Simulation summary

With AM05, we obtain for B2 ZrRh a volume of 17 Å³ per atom. Experiment gives it a volume of 17.24 Å³/atom (diffraction).

With GGA-PBEsol, we obtain for Ru4Cr3V in Im-3m a Poisson's ratio (Hill average) of 0.361, a longitudinal speed of sound in a polycrystal of 6.106 km/s, a transverse speed of sound in a polycrystal of 2.844 km/s and an elastic Debye temperature of 406.9 K.

With WC, we obtain for Rh5Ti in Cmmm (-2% uniaxial strain along [001]) a density of states within about 0.2 eV of the Fermi level of 1.092 states/eV per atom.

Calculations on Ag3AsSe4 in P-43m (-2.4% biaxial strain in the (111) plane) with HSE06 (remark: doubtful) yield a calculated band gap of 0.4 eV.

Calculations on Al2Co3Ge2 in Immm (+1% biaxial strain in the (100) plane, other dimensions held) with CHGNet 0.3.0 (machine-learned potential) (remark: without LO-TO splitting) yield a top optical phonon of 246 cm⁻¹.

Calculations on BiFr4AsP4 in Fmm2 with GGA-PBEsol yield an energy of formation of -0.3 eV per atom.

Calculations on InCo2Ti in Fm-3m (on the lattice of HfCo2In) with MS2 (remark: doubtful) yield a net moment of 0.4 μB per atom.

Calculations on InMg2Sr in F-43m with GGA-PBEsol yield a resistivity times mean free path, ρλ (mean over directions) of 16.97 10⁻¹⁶ Ω m², a Poisson's ratio (Hill average) of 0.265, a longitudinal speed of sound in a polycrystal of 3.859 km/s, a transverse speed of sound in a polycrystal of 2.181 km/s and an elastic Debye temperature of 242.8 K.

Calculations on D022 Pt3Ta in I4/mmm with GGA-PBEsol yield a volume of 15 Å³ per atom. Experimentally, Pt3Ta (Pmmn) has a volume of 15.39 Å³/atom (diffraction).

With HSE06, we obtain for IrLa6O12 in R-3 (+1.6% uniaxial strain along [0001]) a lowest optical phonon at the zone centre (negative if imaginary) of 83.37 cm⁻¹.

With HSE06, we obtain for MgSiF6 in Fm-3m a volume of 12 Å³ per atom.

With SCAN+rVV10, we obtain for Mo2PtS3Se3 in P3m1 a volume of 20 Å³ per atom.

With r²SCAN, we obtain for AgIn2Ni3 in P6/mmm a density of states within about 0.2 eV of the Fermi level of 0.759 states/eV per atom, a Drude plasma energy (mean over directions) of 5.135 eV, a Drude plasma energy (in the basal plane) of 4.167 eV, a Drude plasma energy (along c) of 6.661 eV, a resistivity times mean free path, ρλ (mean over directions) of 9.681 10⁻¹⁶ Ω m² and a resistivity times mean free path, ρλ (in the basal plane) of 12.09 10⁻¹⁶ Ω m².

Calculations on Al2SiSe in I-42d with PBEsol+D3(BJ) yield a calculated band gap of 1.1 eV.

With TPSS, we obtain for SnHf2Sb3 in P-4m2 (+2.25% biaxial strain in the (100) plane, other dimensions held) a density of states within about 0.2 eV of the Fermi level of 0.407 states/eV per atom.

With r²SCAN, we obtain for gamma-CuTi in P4/nmm (+2.4% biaxial strain in the (100) plane) a calculated band gap of 0.0 eV.